Computed values

S substituting for Ge in wurtzite SiGe [P63mc] (1 in 18) was studied in DFT (PBE), where its unit cell dimension a equals 3.966 angstrom, its unit cell dimension c equals 6.475 angstrom, its average nearest-neighbor distance at the 4-coordinate dopant site equals 2.458 angstrom and its relative change in volume per atom equals -0.069 %.
Within DFT (PBEsol), NaKI2 [R-3m] is found to have a min. optical phonon freq. at Γ (imag. as negative) of 51.84 1/cm.
A neutral Se-on-S antisite (site 1 of 3) in a sheet of HfSSe (27-atom cell) was studied in DFT (PBEsol), where its calculated largest spacing between adjacent energy levels near the Fermi level equals 0.519 eV and its calculated highest occupied to lowest unoccupied eigenvalue gap equals 0.519 eV.
CsVF4 [P-62m] was studied in PET-OMat-S (machine-learned potential), where its elastic constant C44 equals 9.95 GPa, its Poisson's ratio (Hill) equals 0.267, its aggregate compressional wave velocity V_P equals 3.540 km/s, its aggregate shear-wave velocity V_S equals 1.996 km/s and its θ_D^el equals 248.0 K.
NbTaSc2Sr4O12 [I4/mmm] was studied in HSE06 hybrid DFT, where its calculated band gap equals 2.3 eV.
A (0 1 0)-oriented surface of Si2GeN4 [P21/m] (4.4 Å thin film) was studied in HSE06@PBE, where its calculated band gap equals 1.9 eV.
Al4PbSnO8 [Pm] was studied in r2SCAN meta-GGA, where its volume per atom equals 14 A^3/atom.
CsKH2F4 [I422] was studied in PBE+D3, where its volume per atom equals 17 A^3/atom.
L12 Pd3Ni was studied in DFT-LDA, where its calculated band gap equals 0.0 eV.
A (111) film of CuNi3 (about 8 Å thick) was studied in r2SCAN meta-GGA, where its calculated band gap equals 0.0 eV.
Within DFT (PBEsol), Al4Ag [C2/m] is found to have a calculated band gap of 0.0 eV.
A neutral vacancy on the Se sublattice (V_Se) (site 2 of 3) in MoTaSSe3 [P3m1] (24 atoms per supercell) was studied in PBE+D3(BJ) (remark: doubtful), where its density of states within about 0.4 eV of the Fermi energy equals 0.221 states/eV per atom.
A (1 1 1)-oriented surface of L12 Pt3Mn (6.8 Å thin film) was studied in LDA (VWN) (remark: doubtful: it includes the strain energy of another functional's geometry), where its surface energy σ equals 2.3 J m⁻².
The (100) surface of LiBeAs [P4/nmm] (7.5 Å film) was studied in DFT (PBEsol), where its CBM depth below vacuum equals 2.9 eV.
Ga2TeSe [P-3m1] was studied in HSE06 hybrid DFT, where its calculated largest spacing between adjacent energy levels near the Fermi level equals 1.153 eV and its calculated highest occupied to lowest unoccupied eigenvalue gap equals 1.153 eV. Experimentally, GaTe0.5Se0.5 (alloy, monoclinic, C2/m) has a band gap of 1.8 eV (nanostructure, photoluminescence).
Within rev-vdW-DF2, a two-dimensional crystal of Sn3GeO4 [I4mm] (1-layer-thick film) is found to have a CBM depth below vacuum of 2.9 eV.
Bi at the Se position (Bi_Se) (next to 1 Mo and 2 W) in a sheet of MoWS2Se2 (1-in-12 replacement) was studied in DFT (PBE), where its total spin moment m_s of the cell equals 1 μB and its largest local spin magnetic moment μ_spin equals 0.123 μB.
Within r2SCAN meta-GGA, Sn2SiGeO8 [Pmmm] (remark: doubtful: the cell and its end members may not have kept one structure) is found to have an energy of mixing ΔE_mix (reference states: SnGeO4 and SnSiO4, both in space group Pmmm) of -2.568 meV atom⁻¹.
Ba2Pd7Hg3O14 [C2/m] was studied in WC (remark: doubtful: it includes the strain energy of another functional's geometry), where its formation enthalpy equals -1.0 eV atom⁻¹.
Within DFT-LDA, a (0 0 1)-oriented surface of rock salt magnesium selenide (16.3 Å thin film) (remark: doubtful: it includes the strain energy of another functional's geometry) is found to have a surface energy σ of 0.5 J m⁻².
A neutral Ge vacancy in Ge2As2Te5 [P-3m1] (36-atom cell, from the pure elements) was studied in PET-OMAD-S (machine-learned potential) (remark: doubtful: it includes the strain energy of another functional's geometry), where its energy of formation equals 0.5 eV.
Within DFT (PBEsol), a (001)-oriented slab of SnNiAu (approximately 12 Å thick, with Sb on the outermost Sn sites) (remark: doubtful) is found to have a density of states within about 0.2 eV of the Fermi energy of 0.773 states/eV per atom.
A (1 1 0)-oriented surface of ZnBa3P2S [P4/mmm] (16.5 Å thin film) was studied in DFT (PBEsol), where its ionization energy equals 2.8 eV.
Within SevenNet-0 (machine-learned potential), CuRh [P-6m2] is found to have a VRH shear modulus G of 56.02 GPa, a polycrystalline Young's modulus (Hill) of 153.5 GPa, an elastic constant C11 of 285.7 GPa, an elastic constant C12 of 194.8 GPa, an elastic constant C13 of 128.2 GPa and an elastic constant C33 of 297.5 GPa.
Within r2SCAN+D3(BJ), Mg at the Na position (Mg_Na) in antifluorite sodium monoxide (1-in-32 replacement) is found to have a substitution energy E_sub of -0.2 eV.
A (11-20)-oriented surface of Zn2SSe [R3m] (7.8 Å thin film) was studied in HSE06 hybrid DFT, where its CBM depth below vacuum equals 3.2 eV.
A sheet of ZrAsBr [P3m1] (1 layer) was studied in optB88-vdW, where its energy of cleavage equals 0.4 J m⁻².
SnGa4O8 [C2/m] was studied in SevenNet-l3i5 (machine-learned potential), where its formation enthalpy equals -1.8 eV atom⁻¹.
Within DFT (PBE), a (0 0 1)-oriented surface of zirconium disilicide (ZrSi2) [Cmcm] (9.2 Å thin film) is found to have a calculated band gap of 0.0 eV. When bulk ZrSi2 (Cmcm) is measured, the band gap is 0 eV (metallic, no gap).
A (11-20)-oriented slab of PtCo (~8 Å thick ({110} of the parent cubic lattice)) was studied in vdW-DF-cx, where its magnetization M equals 1.1 μB/atom.
P at the O position (P_O) (site 1 of 8) in silicon(IV) oxide (SiO2) [P1] (1-in-16 replacement) was studied in HSE06@PBE, where its calculated highest occupied to lowest unoccupied eigenvalue gap equals 2.824 eV, its total spin moment m_s of the cell equals 1 μB and its largest local spin magnetic moment μ_spin equals 0.312 μB.
A (11-20)-oriented surface of wurtzite boron monophosphide (11.2 Å thin film) was studied in PET-OMat-S (machine-learned potential), where its surface energy σ equals 1.7 J m⁻².